Simulation summary

Crystal  Space group  Case  Method  Remark  Result  expt.
SrHgSi  P63/mmc  +0.8% uniaxial strain along [0001]  PET-MAD-S 1.6 (machine-learned potential)  without LO-TO splitting  highest zone-center phonon 249 cm⁻¹  -
BaAl2O4  C2  -  vdW-DF3-opt2  doubtful  volume 15.0 Å³ per atom  BaAl2O4 (P6322): volume 14.82 Å³/atom (diffraction)
PtSnHfSe₅S  P1  -  r2SCAN+rVV10  -  highest zone-centre vibration of the computed cell 332.5 cm⁻¹  -
AlScSi  P6̄2m  -  PET-OMAD-S (machine-learned potential)  -  volume 16.8 Å³ per atom  -
Bi₂Mn₂BaO  P4/mmm  -  AM05+U+SOC  -  density of states within about 0.4 eV of the Fermi level 0.447 states/eV per atom; largest spin moment on one atom 4.172 μB; largest orbital moment on one atom, in size 0.011 μB  -
MoNb  Pm3̄m  -  PET-OMAD-S (machine-learned potential)  -  bulk modulus 201 GPa  -
ReNCl₄ (rhenium nitride tetrachloride)  I4  at 2 gigapascals  r2SCAN  -  calculated smallest direct gap 1.297 eV  -
Cs₃FrBr₄  Cmmm  -2.25% (010) biaxial strain  r2SCAN  without LO-TO splitting  highest zone-center phonon 90 cm⁻¹  -
CdSnS2  C2/m  +1.2% biaxial strain in the (001) plane  PBEsol  -  energy relative to the unstrained cell 2.205 meV/atom; mean in-plane stress, positive in tension 1.341 GPa  -
Mo2Al3  Fdd2  -  WC  -  density of states within about 0.2 eV of the Fermi level 0.685 states/eV per atom  -
HfAu₂Cs₂Se₃S  P1  -  PBEsol  -  formation energy -0.95 eV per atom  -
V₂NbHfN₄  P3m1  -  PBEsol  -  elastic constant C44 149.8 GPa; Poisson's ratio (Hill average) 0.258; longitudinal speed of sound in a polycrystal 7.786 km/s; transverse speed of sound in a polycrystal 4.444 km/s; elastic Debye temperature 690.5 K  -
HgCd₃Se₂Te₂  P3m1  -  r2SCAN  without LO-TO splitting  highest zone-center phonon 186 cm⁻¹  -
Al₂In₂P₃Sb  R3m  -  PET-MAD-S 1.6 (machine-learned potential)  -  shear modulus (Hill average) 30.88 GPa; Young's modulus (Hill average) 79.77 GPa; elastic constant C11 110.8 GPa; elastic constant C12 42.73 GPa; elastic constant C13 35.57 GPa; elastic constant C33 124.6 GPa  -
AuHf₄C₂P  P6̄m2  -  HSE06  -  calculated band gap 0.00 eV  -
delafossite AgAlO2  R-3m  -0.5% biaxial strain in the (0001) plane  r2SCAN  -  lattice constant a 2.865 Å; lattice constant c 18.40 Å; density 6.353 g/cm³; mean distance to the nearest neighbour 1.961 Å; shortest distance from O to its first shell of neighbours 1.911 Å; longest distance from O to its first shell of neighbours 2.110 Å  unstrained AgAlO2 (R-3m): a = 2.89, c = 18.27 Å
AgSrO₂  P4/mmm  -  HISS  -  calculated band gap 0.00 eV  -
InNa₂AsI₆  R3  -  PBEsol  -  elastic Debye temperature 115.6 K  -
NiLaGe  P4/nmm  -  PBEsol+DMFT  -  calculated band gap 0.00 eV  -
AuBa₂N  R3̄m  -  PET-OMat-S (machine-learned potential)  -  lowest optical phonon at the zone centre (negative if imaginary) 45.73 cm⁻¹  -
C16 NiZr₂  -  -  EAM (force field)  -  highest zone-centre vibration of the computed cell 262.8 cm⁻¹  -
Cs2RbAsF6  Fm-3m  +0.8% uniaxial strain along [110]  PET-MAD-S 1.6 (machine-learned potential)  without LO-TO splitting  highest zone-center phonon 458 cm⁻¹  -
ZnCd₂SSe₂  P3m1  -  PET-MAD-S 1.6 (machine-learned potential)  -  formation energy -0.80 eV per atom  -
CoPtNi₂  P4/mmm  -  HSE06  doubtful: the cell isn't fully relaxed  magnetic moment 1.08 μB per atom  -